DFT results

compound & symmetry & case & functional & remark & result & measured \\
\hline
N$_{4}$Nb$_{2}$TaTi & P3m1, trigonal & keeping the ZrTaNb$_{2}$N$_{4}$ lattice & PBEsol & - & mean distance to the closest neighbouring atom 2.203 Å; mean bond length between the Ti site and its 6 nearest neighbours 2.190 Å & - \\
Co$_{3}$Cu$_{3}$InNi & P$\bar{6}$m2, hexagonal & - & LDA (VWN) & - & magnetic moment 0.58 μB/atom & - \\
antimony tritelluride (Sb$_{2}$Te$_{3}$) & R$\bar{3}$m, rhombohedral & - & r2SCAN+D3(BJ) & - & computed minimum direct band gap 0.309 eV & - \\
Ge$_{5}$Si$_{5}$Sn$_{2}$ & P3m1, trigonal & under uniaxial strain of +1% in the [11$\bar{2}$0] direction & TASK & doubtful: the gap is so narrow that the bands may be crossed or inverted & computed minimum direct band gap 0.084 eV & - \\
Ni2Cu3 & C2/m & -4.5% biaxial strain in the (001) plane, other dimensions held & PBEsol & - & E(ε) − E(0) 70.46 meV/atom; average in-plane stress (tensile positive) -25.50 GPa & - \\
KIn2CSb & P4mm & - & PBE & - & enthalpy of formation 0.50 eV per atom & - \\
molybdenum(IV) sulfide (MoS$_{2}$) & - & two-dimensional crystal, in-plane ε$_{xx}$ = ε$_{yy}$ = +3% & REBO (force field) & - & E(ε) − E(0) 30.87 meV/atom; mean in-plane 2D stress (positive = tensile) 5.374 N/m & - \\
Al$_{3}$As$_{3}$B$_{2}$Sb$_{2}$ & R3m, rhombohedral & - & PBEsol & - & enthalpy of formation 0.08 eV per atom & - \\
BiSbSeTe$_{2}$ & - & two-dimensional crystal & PET-OMat-S (machine-learned potential) & - & lowest optical phonon frequency at Γ (imaginary shown as negative) 39.23 cm-1 & - \\
Ge$_{2}$PbSi & R3m, rhombohedral & keeping the SnSiGe$_{2}$ lattice & r2SCAN+rVV10 & - & DOS within ~0.2 eV of E$_{F}$ 0.107 states/eV per atom & - \\
CN$_{2}$Ti$_{3}$ & Cmcm, orthorhombic & - & LDA & - & DOS within ~0.4 eV of E$_{F}$ 0.356 states/eV per atom & - \\
GaP & R-3m & - & GFN1-xTB (tight binding) & - & arithmetic mean of the Voigt and Reuss shear moduli 33.24 GPa; VRH-averaged elastic modulus E 84.10 GPa; elastic stiffness constant C$_{11}$ 94.95 GPa; elastic stiffness constant C$_{12}$ 33.43 GPa; elastic stiffness constant C$_{13}$ 35.02 GPa; elastic stiffness constant C$_{33}$ 151.8 GPa & GaP (F-43m): shear modulus 55.3 GPa (isotropic average of measured elastic constants), Young's modulus 140 GPa \\
C$_{4}$Nb$_{2}$VW & Pmm2, orthorhombic & - & SCAN & - & computed electronic band gap 0.00 eV & - \\
MoSe$_{4}$Sn & P$\bar{6}$m2, hexagonal & - & PBE+D3(BJ) & without LO-TO splitting & highest optical phonon frequency at Γ 315 cm-1 & - \\
BiSb$_{4}$Tl$_{5}$ & Cm, monoclinic & - & PBEsol & - & ρ 7.609 g cm⁻³; mean distance to the closest neighbouring atom 2.889 Å; lattice parameter a 8.259 Å; b-axis length 4.743 Å; lattice parameter c 19.32 Å; β angle of the conventional unit cell 97.91 deg & - \\
L21 InNi$_{2}$Sc & - & - & PBE & - & compression modulus 119 GPa & - \\
Mn$_{2}$Ni$_{5}$Pt & P4/mmm, tetragonal & - & LAK & - & DOS within ~0.2 eV of E$_{F}$ 0.389 states/eV per atom; spin polarisation near the Fermi level -27.54 %; maximum site-projected spin moment 3.679 μB & - \\
PtS$_{2}$Se$_{2}$Zr & - & two-dimensional crystal, uniaxial ΔL/L$_{0}$ = +0.75% along the in-plane direction orthogonal to a shortest lattice vector & GFN1-xTB (tight binding) & - & direction-averaged hole mass m$_{h}$ (harmonic mean) 2.683 mₑ; E(ε) − E(0) 0.189 meV/atom; uniaxial stress (tension positive) 0.220 N/m & - \\
CaHf$_{2}$O$_{6}$Pb & P4/mmm, tetragonal & - & LDA & doubtful & electron effective mass 0.70 mₑ & - \\
InN$_{3}$ScY & C2/m, monoclinic & external pressure of 16 GPa & GLLB-SC & - & direction-averaged hole mass m$_{h}$ (harmonic mean) 0.619 mₑ & - \\
CuAu-ordered GaP$_{0.5}$As$_{0.5}$ & P$\bar{4}$m2, tetragonal & biaxially strained by +1% in the (100) plane & PBE & without LO-TO splitting & highest optical phonon frequency at Γ 326 cm-1 & - \\
AuGaSeTe & P4/mmm, tetragonal & - & optB86b-vdW & doubtful: it includes the strain energy of another functional's geometry & enthalpy of formation -0.07 eV per atom & - \\
trigonal WReS$_{2}$Se$_{2}$ & P3m1 & - & PET-OMat-S (machine-learned potential) & doubtful: it includes the strain energy of another functional's geometry & enthalpy of formation -0.42 eV per atom & - \\
ScMg2Se3F & P-6m2 & +3% biaxial strain in the (0001) plane & PBE & - & atomic volume 19.5 Å³ per atom & - \\
Ti3Ir3GeSi2 & P-6 & -2% biaxial strain in the (0001) plane & PBE & - & DOS within ~0.2 eV of E$_{F}$ 0.619 states/eV per atom & - \\
cubic potassium hexabromostannate(IV) & Fm$\bar{3}$m, cubic & biaxially strained by -0.8% in the (001) plane & SevenNet-0 (machine-learned potential) & - & E(ε) − E(0) 0.178 meV/atom; average in-plane stress (tensile positive) -0.106 GPa & - \\
chalcostibite-type copper antimony diselenide & - & biaxially strained by +1.5% in the (001) plane & GLLB-SC & - & electron effective mass 0.37 mₑ & - \\
TbCoGa5 & P4/mmm & +1.2% biaxial strain in the (100) plane & PBE & - & lattice parameter c 6.882 Å; ρ 7.569 g cm⁻³; mean distance to the closest neighbouring atom 2.636 Å; shortest Co–neighbor distance in the first coordination shell 2.477 Å; maximum first-shell bond length around cobalt 2.508 Å; out-of-plane strain normal to (100) -0.550 % & unstrained TbCoGa5 (HoCoGa5 type, P4/mmm): a = 4.217, c = 6.809 Å \\
CNi$_{6}$W$_{6}$ & Fd$\bar{3}$m, cubic & - & PBE & - & magnetic moment 0.00 μB/atom & - \\
Fe$_{6}$NiPt & P4/mmm, tetragonal & - & SevenNet-0 (machine-learned potential) & doubtful: it relaxed to a cell whose proportions differ from the given one's by over 8% & lowest optical phonon frequency at Γ (imaginary shown as negative) -53.43 cm-1 & - \\
GeHfO$_{8}$Zr$_{2}$ & Amm2, orthorhombic & - & HSE06 & - & computed minimum direct band gap 3.994 eV & - \\
Al$_{2}$NP & P$\bar{6}$m2, hexagonal & - & HSE03 & - & computed electronic band gap 0.45 eV & - \\